Crystal & Symmetry & System & Method & Remark & Atomic volume [A^3/atom] & measured \\
\hline
δ-MoN & P63mc & +2% biaxial strain in the (0001) plane & PBE & - & 10.4 & unstrained MoN (P63mc): volume = 10.01 Å³/atom (diffraction) \\
ordered Ba0.5Ca0.5Hf0.5Zr0.5O3 & No. 82 & -1% equibiaxial strain in (100) & MACE-MPA-0 (machine-learned potential) & - & 14.1 & - \\
sodium yttrium gold chloride (Na2YAuCl6) & No. 225 & - & PET-OMat-S (machine-learned potential) & - & 30.2 & - \\
CuS & C2/c & - & PBEsol & - & 15.6 & CuS (P63/mmc): volume = 16.82 Å³/atom (55 K, diffraction) \\
potassium gadolinium iridium sulfide (KGdIr2S6) & No. 123 & - & PBE & - & 20.5 & - \\
SnAsGe2 & Pmm2 & - & LDA & - & 20.4 & - \\
InSbNi2O6 & R3 & -1% biaxial strain in the (0001) plane & PBEsol & - & 10.8 & - \\
B2 MnNi & Pm-3m & +1.2% biaxial strain in the (110) plane & MEAM (force field) & not the ground state & 11.8 & unstrained MnNi (Pm-3m): volume = 13.23 Å³/atom (diffraction) \\
4H diamond (C) & No. 194 & - & CHGNet 0.3.0 (machine-learned potential) & - & 5.7 & C (Fd-3m): volume = 5.67 Å³/atom (303 K, diffraction) \\
RbYCr2O6 & P4/mmm & no spin & PBE & - & 11.0 & - \\
intermetallic Mo9PtTiCu & No. 99 & - & PBEsol & - & 15.1 & - \\
MoSb & P63/mmc & - & LDA & - & 20.6 & - \\
ordered HfS0.5Se0.5Te & No. 8 & -3% equibiaxial strain in (100) & PBE+D3(BJ) & - & 25.0 & - \\
hafnium vanadium sulfide (HfVS4) & No. 12 & NM calculation & PBE+D3(BJ) & - & 18.7 & - \\
CuAu-ordered GaAs0.5Sb0.5 & No. 115 & -1.2% equibiaxial strain in (001) & MACE-MPA-0 (machine-learned potential) & - & 26.4 & - \\
hafnium vanadium nitride (HfV3N4) & No. 166 & - & GFN1-xTB (tight binding) & doubtful: it relaxed to a cell whose proportions differ from the given one's by over 8% & 8.6 & - \\
ZrTiN2 & P4/mmm & - & RPBE & - & 11.2 & - \\
Si2CGe & R3m & +1.5% biaxial strain in the (0001) plane & PBE & - & 16.6 & - \\
KYS2 & R-3m & +3% uniaxial strain along [1-100] & MACE-MPA-0 (machine-learned potential) & - & 26.7 & unstrained KYS2 (R-3m): volume = 25.54 Å³/atom (293 K, diffraction) \\
stannite-type Cu2ZnGeS4 & - & - & rev-vdW-DF2 & - & 18.9 & - \\
Li6Cl5I & No. 65 & - & PBEsol & - & 18.1 & - \\
GaBNAs & P-6m2 & at 0.5 GPa & PBE+D3(BJ)+SOC & - & 16.8 & - \\
body-centered cubic Li & - & - & TPSS & - & 20.6 & volume = 21.05 Å³/atom (20 K, diffraction) \\
ordered Ge0.5Si0.5O2 & No. 173 & pressurized to 6 GPa & rigid-ion Morse (force field) & - & 15.9 & - \\
nickel oxide (NiO2) & No. 227 & -3% equibiaxial strain in (001) & PBE & - & 10.3 & - \\
iridium oxide (IrO2) & No. 136 & +2% equibiaxial strain in (110) & PBEsol & - & 10.9 & unstrained IrO2 (P42/mnm): volume = 10.68 Å³/atom (diffraction) \\
AlWMo2 & P2/m & -1.6% biaxial strain in the (100) plane & PBEsol & - & 15.0 & - \\
ordered Cd0.5Hg0.5S0.5Se0.5 & No. 156 & under uniaxial strain of +0.75% in the [11-20] direction & PET-OMat-S (machine-learned potential) & - & 28.5 & - \\
ordered Ga1.5Al0.5O3 & No. 8 & under uniaxial strain of -1% in the [010] direction & GFN1-xTB (tight binding) & - & 11.1 & - \\
intermetallic Cu2Co3 & No. 164 & - & PBE & - & 12.7 & - \\
intermetallic LaGa2 & No. 191 & - & PBEsol & - & 23.3 & volume = 23.72 Å³/atom (293 K, diffraction) \\
WMoN3F3 & No. 8 & -2.4% equibiaxial strain in (100) & PET-OMat-S (machine-learned potential) & - & 15.4 & - \\